DFT results

## rock-salt yttrium mononitride, (001)-plane biaxial strain: +1.5%
WC results
volume: 14.7 Å³/atom
expt.: unstrained YN (Fm-3m): volume 14.65 Å³/atom (diffraction)

## In2PAs (C2/m)
GAM results
volume: 23.8 Å³/atom

## Sr₂CaAl (P4mm, No. 99)
vdW-DF-C09 results
volume: 36.7 Å³/atom

## Cs2AlF5 (P4/mmm)
HSE06 results
volume: 21.2 Å³/atom
expt.: Cs2AlF5 (Pmn21): volume 19.29 Å³/atom (295 K, diffraction)

## CsAuHgTe₂ (Cmme, No. 67)
vdW-DF-cx results
volume: 35.2 Å³/atom

## A15 Nb₃In, (110)-plane biaxial strain: -1%
HSE06 results
volume: 18.5 Å³/atom
expt.: unstrained Nb3In (Pm-3n): volume 18.64 Å³/atom (diffraction)

## RbLi₂YCl₆ (R3̄, No. 148), pressurized to 2 GPa
r2SCAN+D3(BJ)-ATM results
volume: 26.1 Å³/atom

## Si₅C (P3m1, No. 156)
vdW-DF results
volume: 17.8 Å³/atom